First-principles data

PBEsol run on B₄NP₂As (No. 6) finished: cell volume per atom = 10.5 Å^3/atom
PET-MAD-S 1.6+D3(BJ) (machine-learned potential) run on C₄F₆ (No. 166) finished: cell volume per atom = 13.2 Å^3/atom
SG4 run on MoMnAs (No. 215), +0.75% uniaxial strain along [110] finished: cell volume per atom = 15.1 Å^3/atom
LDA run on CdPd2Ag (Fm-3m) finished: cell volume per atom = 15.5 Å^3/atom
r2SCAN+D3(BJ) run on LiCoCl₃ (No. 36), no spin finished: cell volume per atom = 20.0 Å^3/atom
r2SCAN run on TaPt₂Al₃ (No. 123) finished: cell volume per atom = 15.1 Å^3/atom
PBEsol run on Y2S3 (P-3m1) finished: cell volume per atom = 22.6 Å^3/atom; vs lab value: Y2S3 (P21/m): volume = 23.57 Å³/atom (293 K, diffraction)
r2SCAN+D3(BJ) run on C20H8N2S4 (P21/c), at 0.5 GPa finished: cell volume per atom = 11.2 Å^3/atom; vs lab value: C20H8N2S4 (P21/c) at ambient pressure: volume = 11.75 Å³/atom (173 K, diffraction)
LDA run on Fe₆CoAl (No. 123) finished: cell volume per atom = 10.8 Å^3/atom
rev-vdW-DF2 run on Cs₂NaNF₆ (No. 225), at 6 GPa finished: cell volume per atom = 14.3 Å^3/atom
r2SCAN run on BeHgMgS₃ (No. 44) finished: cell volume per atom = 20.6 Å^3/atom
rigid-ion Morse (force field) run on SrSiO3 (Pm-3m) finished: cell volume per atom = 10.5 Å^3/atom; vs lab value: SrSiO3 (C2/c): volume = 14.87 Å³/atom (293 K, diffraction)